DFT results

DFT (PBE) predicts that LaAuAl3 in I4mm, no. 107 has a lattice constant a of 4.383 Å, a lattice constant c of 10.97 Å, a density of 6.565 g/cm³ and a mean distance to the nearest neighbour of 2.690 Å. Measurements on it find a = 4.366 Å (295 K).
DFT (PBEsol) gives YInN2 in R-3m, no. 166 a bulk modulus of 172 GPa.